compound	symmetry	functional	theoretical band-gap energy [eV]	experimental value
monoclinic As1 B1 Li2 O4	P2$_1$, monoclinic	DFT (r2SCAN)	4.9	-
tetragonal I6 La1 Li1 Rb2	I4/m, tetragonal	r2SCAN+rVV10	3.6	-
tetragonal Ba1 P2 Zn2	I4/mmm, tetragonal	hybrid DFT (HSE06)	0.5	-
tetragonal Bi1 F6 Zn1	P4/m, tetragonal	r2SCAN+rVV10	0.0	-
Ba3N	P63/mcm	hybrid DFT (HSE06)	0.0	band gap 0 eV (metallic, no gap)
tetragonal Co1 F6 Li1 Na2	I4/m, tetragonal	r2SCAN+U	3.7	-
TlI3	C2/m	an optimally tuned hybrid with spin-orbit coupling	1.6	-
SO3	P21/c	r2SCAN+D4	6.2	-